First-principles data

Task: estimate the r2SCAN meta-GGA result for B19 TiPt (under uniaxial strain of +1.5% in the [010] direction).
Answer: unit-cell edge length a 4.584 Å, lattice parameter b 2.805 Å, c lattice constant 4.845 Å, D$_{calc}$ 12.96 g/cc, mean NN distance 2.740 Å and smallest first-neighbour distance of platinum 2.740 Å
Experimentally, TiPt (Pmma) has a = 4.592, b = 2.761, c = 4.838 Å (powder, on the paper's own axes).

Task: estimate the DFT (PBEsol) result for NbSn$_2$ intermetallic in P6$_4$22, no. 181.
Answer: unit-cell edge length a 5.324 Å, c lattice constant 7.393 Å, D$_{calc}$ 9.068 g/cc and mean NN distance 2.902 Å
Measurements on NbSn2 (Fddd) find a density of 8.08 g/cm³.

Q: What does r2SCAN meta-GGA give for Sc$_3$Ga$_2$Al$_3$P$_8$ (scandium gallium aluminum phosphide) in Cmm2, no. 35 (+1.6% isotropic strain within the (001) plane)?
A: The unit-cell edge length a is 8.040 Å, the lattice parameter b is 8.044 Å, the c lattice constant is 11.27 Å, the D$_{calc}$ is 2.748 g/cc, the mean NN distance is 2.422 Å and the smallest first-neighbour distance of aluminum is 2.389 Å.

Q: What does r2SCAN+rVV10 give for AlBNSb in P3m1, no. 156?
A: The unit-cell edge length a is 3.241 Å, the c lattice constant is 19.59 Å, the D$_{calc}$ is 4.853 g/cc and the mean NN distance is 1.986 Å.

Task: estimate the HSE06+D3 result for BNH$_5$F in Cmc2$_1$, no. 36 (remark: doubtful: two programs disagree under rev-vdW-DF2).
Answer: unit-cell edge length a 6.943 Å

Q: What does HSE06 hybrid DFT give for Al$_5$As$_3$Se$_3$ in Pmm2, no. 25 (at 0.5 GPa)?
A: The unit-cell edge length a is 3.937 Å, the lattice parameter b is 11.80 Å, the c lattice constant is 5.648 Å, the D$_{calc}$ is 3.777 g/cc, the mean NN distance is 2.395 Å and the smallest first-neighbour distance of arsenic is 2.436 Å.

Q: What does HSE06 hybrid DFT give for Pb$_2$Cd$_2$SSe$_3$ in Cm, no. 8 (at 4.5 GPa)?
A: The unit-cell edge length a is 13.46 Å, the lattice parameter b is 4.071 Å, the c lattice constant is 7.054 Å, the D$_{calc}$ is 7.929 g/cc, the mean NN distance is 2.806 Å and the smallest first-neighbour distance of sulfur is 2.727 Å.

Task: estimate the HSE06+D3 result for C$_9$H$_3$Cl$_2$NO$_2$S in C2/c, no. 15 (at 1.5 GPa).
Answer: unit-cell edge length a 17.71 Å, lattice parameter b 5.657 Å, c lattice constant 18.56 Å, D$_{calc}$ 1.978 g/cc, mean NN distance 1.316 Å and smallest first-neighbour distance of carbon 1.074 Å
Measurements on C9H3Cl2NO2S (C2/c) find a = 18.03 Å (single crystal, 120 K, single-crystal X-ray diffraction, on the paper's own axes).

Task: estimate the HSE06 hybrid DFT result for Mg2Cd3S5 in I-4m2.
Answer: unit-cell edge length a 4.104 Å, c lattice constant 28.88 Å, D$_{calc}$ 3.729 g/cc and mean NN distance 2.491 Å

Q: What does DFT (PBEsol) give for HfZrO$_4$ (hafnium zirconium oxide) in I4$_1$/a, no. 88 (+1% isotropic strain within the (001) plane)?
A: The unit-cell edge length a is 5.099 Å, the c lattice constant is 10.27 Å, the D$_{calc}$ is 8.305 g/cc, the mean NN distance is 2.069 Å and the strain perpendicular to the (001) plane is -0.394 %.

Q: What does r2SCAN meta-GGA give for 1T-PdSe$_2$ (under uniaxial strain of -1.2% in the [0001] direction)?
A: The unit-cell edge length a is 3.766 Å, the c lattice constant is 4.971 Å, the D$_{calc}$ is 7.189 g/cc, the mean NN distance is 2.528 Å, the smallest first-neighbour distance of selenium is 2.528 Å and the longest Se bond length in the first coordination shell is 2.528 Å.
Experiment gives unstrained PdSe2 (distorted pyrite-type orthorhombic, Pbca) a density of 6.77 g/cm³.

Q: What does r2SCAN+D3(BJ) give for MoS2 in P-6m2?
A: The unit-cell edge length a is 3.169 Å, the c lattice constant is 19.07 Å, the D$_{calc}$ is 4.808 g/cc and the mean NN distance is 2.401 Å.
Experimentally, MoS2 (hexagonal, P63/mmc) has a density of 5060 kg/m³ (298 K).

Task: estimate the r2SCAN meta-GGA result for AuGe$_4$ (gold germanide) in Ccce, no. 68 (-1.2% isotropic strain within the (010) plane).
Answer: unit-cell edge length a 5.884 Å, lattice parameter b 10.87 Å, c lattice constant 5.895 Å, D$_{calc}$ 8.588 g/cc, mean NN distance 2.617 Å and smallest first-neighbour distance of germanium 2.604 Å

Q: What does HSE06+D3 give for Xe in Fm-3m, no. 225?
A: The unit-cell edge length a is 6.599 Å, the D$_{calc}$ is 3.035 g/cc and the mean NN distance is 4.666 Å.
In experiments on Xe (Fm-3m), a = 6.25 Å (solid, 88 K). In experiments on Xe (fcc, Fm-3m), the density is 3.784 g/cm³ (4 K).

Task: estimate the DFT (PBEsol) result for CoPd intermetallic in Pmma, no. 51 (-1.5% isotropic strain within the (001) plane).
Answer: unit-cell edge length a 4.159 Å, lattice parameter b 2.597 Å, c lattice constant 4.619 Å, D$_{calc}$ 11.01 g/cc, mean NN distance 2.548 Å and smallest first-neighbour distance of cobalt 2.522 Å

Task: estimate the r2SCAN meta-GGA result for Ag in Fm-3m (+0.75% biaxial strain in the (111) plane) (remark: doubtful: the k-mesh, or the interpolation on it, may be too coarse).
Answer: unit-cell edge length a 4.116 Å, D$_{calc}$ 10.28 g/cc, mean NN distance 2.897 Å, smallest first-neighbour distance of silver 2.897 Å and strain perpendicular to the (111) plane -0.673 %
When unstrained Ag (Fm-3m) is measured, a = 4.08 Å. When unstrained Ag (cubic close-packed, Fm-3m) is measured, the density is 10.5 g/cm³.

Task: estimate the DFT (PBEsol) result for Co2Pd2Ni3 in R3m.
Answer: unit-cell edge length a 2.566 Å, c lattice constant 43.37 Å, D$_{calc}$ 10.21 g/cc and mean NN distance 2.476 Å

Task: estimate the HSE06 hybrid DFT result for LaBiO4 in C2/c.
Answer: unit-cell edge length a 7.427 Å, lattice parameter b 11.58 Å, c lattice constant 5.310 Å, D$_{calc}$ 7.747 g/cc, mean NN distance 2.100 Å and conventional unit cell angle β 129.3 degrees

Task: estimate the r2SCAN meta-GGA result for Mo4CrMn3 in P4/mmm (remark: doubtful).
Answer: unit-cell edge length a 3.034 Å, c lattice constant 12.26 Å, D$_{calc}$ 8.841 g/cc, mean NN distance 2.628 Å, smallest first-neighbour distance of chromium 2.601 Å and longest Cr bond length in the first coordination shell 2.601 Å

Q: What does DFT (PBEsol) give for CaCo3CuB in P6/mmm ((0001) in-plane biaxial strain of -1.5%)?
A: The unit-cell edge length a is 4.917 Å, the c lattice constant is 6.889 Å, the D$_{calc}$ is 6.704 g/cc, the mean NN distance is 2.224 Å, the smallest first-neighbour distance of calcium is 2.839 Å and the longest Ca bond length in the first coordination shell is 3.444 Å.

Task: estimate the rVV10 result for C$_{10}$H$_{14}$N$_4$NiO$_{10}$ in P-1, no. 2.
Answer: unit-cell edge length a 6.503 Å, lattice parameter b 7.461 Å, c lattice constant 8.399 Å, D$_{calc}$ 1.854 g/cc, mean NN distance 1.159 Å and smallest first-neighbour distance of carbon 1.088 Å
When it is measured, a = 6.289, b = 8.31, c = 8.462 Å (296 K, X-ray diffraction, on the paper's own axes).

Task: estimate the r2SCAN meta-GGA result for ordered CuIn0.25Ga0.25Al0.5S2 in Amm2 (+2% strain applied along the [100] axis).
Answer: unit-cell edge length a 7.689 Å, lattice parameter b 7.532 Å, c lattice constant 10.60 Å, D$_{calc}$ 4.053 g/cc, mean NN distance 2.294 Å and smallest first-neighbour distance of indium 2.470 Å

Q: What does HSE06+D3 give for C$_5$H$_6$N$_2$O$_4$ in P-1, no. 2 (at 6 GPa)?
A: The unit-cell edge length a is 3.262 Å, the lattice parameter b is 9.413 Å, the c lattice constant is 9.573 Å, the D$_{calc}$ is 2.015 g/cc, the mean NN distance is 1.102 Å and the smallest first-neighbour distance of carbon is 1.069 Å.

Task: estimate the r2SCAN meta-GGA result for CrMnSb$_2$O$_8$ in Cmmm, no. 65.
Answer: unit-cell edge length a 6.425 Å, lattice parameter b 6.749 Å, c lattice constant 6.096 Å, D$_{calc}$ 6.011 g/cc, mean NN distance 1.974 Å and smallest first-neighbour distance of antimony 1.973 Å